DFT results

With PBE0, we obtain for pyrochlore Cd2Re2O7 a volume per atom of 12.1 Å^3/atom. In experiments on it, the volume is 12.13 Å³/atom (diffraction). With RPBE, we obtain for mercury telluride (F-43m) a volume per atom of 38.5 Å^3/atom. Measurements on HgTe (F-43m) find a volume of 33.85 Å³/atom (diffraction). Calculations on layered perovskite distrontium ruthenate (I4/mmm) with revPBE+D3 yield a volume per atom of 13.6 Å^3/atom. Measurements on Sr2RuO4 (I4/mmm) find a volume of 13.55 Å³/atom (100 K, diffraction). Calculations on neodymium ditelluride (P4/nmm) with PBE0 yield a volume per atom of 30.6 Å^3/atom. Experimentally, it has a volume of 29.30 Å³/atom (diffraction). Calculations on CsCdInTe3 (C2/c) with r²SCAN yield a volume per atom of 41.4 Å^3/atom. In the lab, it shows a volume of 39.58 Å³/atom (293 K, diffraction). With PBEsol, we obtain for rock-salt TmTe (Fm-3m) (4f electrons in the valence) a volume per atom of 29.1 Å^3/atom. Experiment gives it a volume of 27.57 Å³/atom (diffraction). With rVV10, we obtain for mullite-type PbAlO(BO3) a volume per atom of 11.8 Å^3/atom. In experiments on it, the volume is 11.33 Å³/atom (diffraction). With optB86b-vdW, we obtain for lithium hydride (Fm-3m) a volume per atom of 8.1 Å^3/atom. In experiments on LiH (Fm-3m), the volume is 8.16 Å³/atom (diffraction). Calculations on rhombohedral tetracesium lead hexabromide with B3LYP yield a volume per atom of 47.7 Å^3/atom. In experiments on it, the volume is 42.74 Å³/atom (293 K, diffraction). With vdW-DF3-opt2, we obtain for perovskite sodium manganese trifluoride a volume per atom of 12.6 Å^3/atom. Experimentally, it has a volume of 12.76 Å³/atom (diffraction). With vdW-DF3-opt2, we obtain for bismuth oxyiodate (Pca21) a volume per atom of 14.8 Å^3/atom. In experiments on it, the volume is 14.96 Å³/atom (296 K, diffraction). Calculations on CeWO4Cl (Pc) with HSEsol yield a volume per atom of 15.4 Å^3/atom. When CeWO4Cl (Pc) is measured, the volume is 15.78 Å³/atom (298 K, diffraction). Calculations on barite-type barium chromate with AM05 yield a volume per atom of 15.4 Å^3/atom. In experiments on it, the volume is 15.38 Å³/atom (diffraction). With MACE-MPA-0 (a learned potential that was trained on PBE), at its own relaxed structure and not DFT's, we obtain for Fe2MnSi (Fm-3m) a volume per atom of 10.8 Å^3/atom. In experiments on Fe2MnSi (Fm-3m), the volume is 10.92 Å³/atom (diffraction). With PBEsol, we obtain for CsCl-type cesium bromide a volume per atom of 38.2 Å^3/atom. Calculations on NbSbO4 (Pna21) with HSE06 yield a volume per atom of 13.7 Å^3/atom. In the lab, NbSbO4 (Pna21) shows a volume of 13.47 Å³/atom (diffraction).